Calculated properties

- Ti2PdNiSi4 (Pm, #6), at 3 GPa: DFT-PBEsol volume 14 Å³ per atom
- SiGe (Pmma): DFT-PBEsol volume 21 Å³ per atom
- NdOCl (P4/nmm): PET-OMat-S (machine-learned potential) volume 19 Å³ per atom [observed: volume 18.25 Å³/atom (diffraction)]
- ZnAl2PbO6 (P-6m2, #187): DFT-PBE volume 12 Å³ per atom
- manganese monotelluride (Cmcm, #63): DFT-PBEsol volume 21 Å³ per atom [observed: MnTe (P63/mmc): volume 25.25 Å³/atom (diffraction)]
- K2Na2OI2 (I4/mmm, #139): SevenNet-l3i5+D3(BJ) (machine-learned potential) volume 30 Å³ per atom
- SnGe2Te3 (P-3m1), -1% biaxial strain in the (0001) plane: DFT-PBE volume 29 Å³ per atom
- MoOSe (P4/nmm, #129): SevenNet-0 (machine-learned potential) volume 19 Å³ per atom
- Al3GaAs4 (P-43m, #215), +4.5% biaxial strain in the (111) plane: SevenNet-l3i5 (machine-learned potential) volume 25 Å³ per atom
- Ni2Mn2O7 (Fd-3m, #227): PBE+U volume 10 Å³ per atom
- Ge2Si (P3m1, #156), +4.5% biaxial strain in the (0001) plane: DFT-PBEsol volume 24 Å³ per atom
- zinc blende gallium monoarsenide, +1.2% biaxial strain in the (110) plane: DFT-PBE volume 24 Å³ per atom [observed: unstrained GaAs (F-43m): volume 22.59 Å³/atom (diffraction)]